First-principles data

Pb3ZnSTe3 [Amm2]; DFT (PBEsol); lattice constant a: 4.403 Å; lattice constant b: 11.78 Å; lattice constant c: 9.525 Å; density: 7.405 g/cm³; mean distance to the nearest neighbour: 2.732 Å; mean distance from Te to its nearest neighbour: 2.699 Å
hexagonal CaP [P-62m]; DFT (r2SCAN); lattice constant a: 7.635 Å; lattice constant c: 5.727 Å
orthorhombic TlI3 [Pnma]; hybrid DFT (HSE06); lattice constant a: 10.63 Å; lattice constant b: 6.572 Å; lattice constant c: 9.915 Å; density: 5.609 g/cm³; mean distance to the nearest neighbour: 3.079 Å; shortest distance between two atoms: 2.824 Å; vs lab value: a = 10.599, b = 6.419, c = 9.436 Å (diffraction cell quoted from ICSD 61349, on the paper's own axes)
rhombohedral Mn3Fe4 [R3], Pt at the Fe position (site 2 of 2), 1 in every 20 substituted; DFT (r2SCAN) (remark: doubtful: the cells may be in different spin or electronic states, so their differences needn't come from the stated change); lattice constant a: 11.03 Å; lattice constant c: 2.546 Å; mean distance from the doped site to its 8 nearest neighbours: 2.612 Å; change in volume per atom: 14.01 %
orthorhombic MgSn2Sb2 [Cmc21]; DFT (r2SCAN); lattice constant a: 4.678 Å; lattice constant b: 17.41 Å; lattice constant c: 7.199 Å; density: 5.724 g/cm³; mean distance to the nearest neighbour: 2.959 Å; shortest distance between two atoms: 2.901 Å
O1-NiO2, In at the Ni position, 1 in every 9 substituted; r2SCAN+D3(BJ); lattice constant a: 2.835 Å; lattice constant c: 4.331 Å; mean distance from the doped site to its 6 nearest neighbours: 2.095 Å; change in volume per atom: 3.032 %
Ga5AlN3As3 [P3m1], Si substituting for Ga (site 5 of 5), 1 in 15; DFT (r2SCAN); lattice constant a: 3.591 Å; lattice constant c: 17.77 Å; mean distance from the doped site to its nearest neighbour: 1.762 Å; change in volume per atom: 0.418 %
Sc4InAl3N8 [R3m], Mg substituting for Sc (site 2 of 4), 8.33% Mg; DFT (r2SCAN); lattice constant a: 3.076 Å; lattice constant c: 60.49 Å; mean distance from the doped site to its 6 nearest neighbours: 2.240 Å; change in volume per atom: -0.349 %